Calculated properties

Calculations on Mg5Cu(10-10) (#189) (18.4 Å thick layer) with r2SCAN meta-GGA yield a density of states N(E) averaged over approximately EF ± 0.2 eV of 0.348 states/eV per atom.
Calculations on the (10-10) surface of wurtzite BP (P63mc) (13.8 Å film) with DFT-LDA yield a computed minimum direct energy gap of 1.395 eV. When BP (F-43m) is measured, the smallest direct gap is 4.25 eV (film, photo- and electroreflectance).
With PET-OMAD-S (machine-learned potential), we obtain for LiIn2BiS2 (I-4m2) a mean atomic volume of 26.8 Å³/atom.
With BEEF-vdW, we obtain for HfIr5Al4(110) (#123) (6.3 Å thick layer) a work function of 4.96 eV.
Calculations on ScPt2Si2(100) (#129) (11.6 Å thick layer) with r2SCAN+SOC yield a work function of 4.46 eV.
Calculations on the neutral point defect V_In (site 2 of 5) in ordered In0.625Al0.375As (#8) (32-atom cell, chemical potentials of the pure elements) with mBEEF (remark: doubtful: it includes the strain energy of another functional's geometry) yield a formation enthalpy of 3.65 eV.
With HSE06 hybrid DFT, we obtain for La2WN4(001) (#70) (13.1 Å thick layer) a CBM depth below vacuum of 3.41 eV.
Calculations on a sheet of TaSn2S6 (C2/m) (1 layer) with r2SCAN+D3(BJ) yield a work function of 5.54 eV.